Simulation summary

Within revTPSS, B2 ruthenium aluminide is found to have a volume per atom of 13.2 Å³/atom. Experimentally, it has a volume of 13.39 Å³/atom (diffraction).
tetragonal Mg4 O1 P2 (space group I4/mmm) was studied in MS-PBEl, where its volume per atom equals 15.8 Å³/atom.
Within PBEsol, trigonal Al5 Ga1 P5 Sb1 (space group P3m1) is found to have a volume per atom of 21.7 Å³/atom.
rhombohedral Al2 As1 In3 N4 (space group R3m) ((10-10) in-plane biaxial strain of -1%) was studied in r²SCAN, where its volume per atom equals 15.5 Å³/atom.
tetragonal ordered Hg0.5Zn0.5Se (space group I-42d) was studied in PET-OMAD-S (machine-learned potential), where its volume per atom equals 25.3 Å³/atom.
CaNb2Pt2 (space group I4/mmm) was studied in HSE06, where its volume per atom equals 20.6 Å³/atom.
trigonal Bi1 Cd1 Cl6 Tl1 (space group P312) was studied in MACE-MPA-0 (machine-learned potential), where its volume per atom equals 34.4 Å³/atom.
Within HSE06, tetragonal Ge2 Ir1 (space group I4/mcm) is found to have a volume per atom of 15.7 Å³/atom.